Simulation summary

* Sc2S3 (space group Fddd), -1.6% uniaxial strain along [001]: HSE06 hybrid DFT theoretical smallest direct gap 1.922 eV, hole mass (harmonic mean over directions) 0.420 m_e, energy relative to the unstrained cell 1.951 meV/atom, uniaxial stress, positive in tension -1.841 GPa; vs experiment: unstrained Sc2S3 (Fddd): band gap 2.53 eV (powder, diffuse reflection spectroscopy)
* rhombohedral PbCdSTe (space group #160): HSE06 hybrid DFT theoretical smallest direct gap 1.147 eV
* orthorhombic ordered GeSe0.25Te0.75 (space group #26), under biaxial strain of +3% in the (001) plane, other dimensions fixed: HSE06 hybrid DFT theoretical smallest direct gap 0.840 eV
* monoclinic Cu2HgSiSeS2Te (space group #8), +3% strain applied along the [001] axis: PBEsol+D3 theoretical smallest direct gap 0.339 eV
* triclinic C7H10N2O2 (space group #2), at p = 6 GPa: r²SCAN+rVV10 theoretical smallest direct gap 4.470 eV
* orthorhombic YTaN2O (space group #69), fixed LaTaN2O cell: DD-RSH-CAM theoretical smallest direct gap 1.906 eV; vs experiment: unstrained YTaN2O (alloy, Pnma): band gap 2.1 eV (diffuse reflectance)
* monoclinic C2H9N4O4P (space group #9): r²SCAN+D4 theoretical smallest direct gap 5.476 eV
* orthorhombic Nb2O5 (diniobium pentoxide) (space group #51): DFT-LDA theoretical smallest direct gap 1.890 eV; vs experiment: Nb2O5 (orthorhombic T-phase, Pbam): band gap 3.42 eV (powder, UV-vis spectroscopy)
* tetragonal BeCdSe2 (space group #122): HSE06 hybrid DFT theoretical smallest direct gap 2.845 eV, shear modulus (Hill average) 30.90 GPa, Young's modulus (Hill average) 79.83 GPa, elastic constant C11 97.82 GPa, elastic constant C12 51.34 GPa, elastic constant C13 49.88 GPa
* BiAs3Se6 (space group P21/m), +1.5% biaxial strain in the (001) plane: HSE06 hybrid DFT theoretical smallest direct gap 1.227 eV
* rhombohedral ZnSnF6 (zinc hexafluorostannate) (space group #148): DFT (PBEsol) theoretical smallest direct gap 3.647 eV
* monoclinic HfSnS4 (space group #12): sX-LDA theoretical smallest direct gap 1.260 eV
* rhombohedral NaZn4As3 (space group #166), +1.6% strain applied along the [11-20] axis: LAK theoretical smallest direct gap 0.579 eV
* triclinic Tl2GeSe3 (space group #2), (001)-plane biaxial strain: +0.75%: DFT (PBEsol) theoretical smallest direct gap 1.005 eV; vs experiment: unstrained Tl2GeSe3 (triclinic, P-1): band gap 1.7 eV
* tetragonal Si3ZrO8 (space group #111): HSE06 hybrid DFT theoretical smallest direct gap 5.873 eV
* monoclinic C2H6Zn (space group #14), at p = 1 GPa: r²SCAN+D4 theoretical smallest direct gap 4.894 eV